{"compound": "ilmenite-type ZnTiO3", "system": "mercury-on-zinc substitution, 1 of 8 replaced", "experimental value": "undoped ZnTiO3 (R-3): band gap = 3.1 eV", "method": "HISS", "theoretical maximum gap around the Fermi energy [eV]": 5.266, "theoretical energy gap between occupied and unoccupied states [eV]": 5.266}
{"compound": "CdZnGeO4", "space_group": "Cmcm, #63", "system": "mercury-on-cadmium substitution, 1 of 4 replaced", "method": "DD-RSH-CAM", "theoretical maximum gap around the Fermi energy [eV]": 4.062, "theoretical energy gap between occupied and unoccupied states [eV]": 4.062}
{"compound": "Pb2SeTe", "space_group": "R3m", "system": "Sb substituting for Se, 1 in 7", "experimental value": "undoped PbSe0.5Te0.5 (alloy, Fm-3m): band gap = 0.3 eV (300 K, optical gap)", "method": "HSE06", "theoretical maximum gap around the Fermi energy [eV]": 0.979, "theoretical energy gap between occupied and unoccupied states [eV]": 0.000}
{"compound": "SrBi2Al2O7", "space_group": "R32, #155", "method": "DD-r²SCANH", "theoretical maximum gap around the Fermi energy [eV]": 6.000, "theoretical energy gap between occupied and unoccupied states [eV]": 6.000}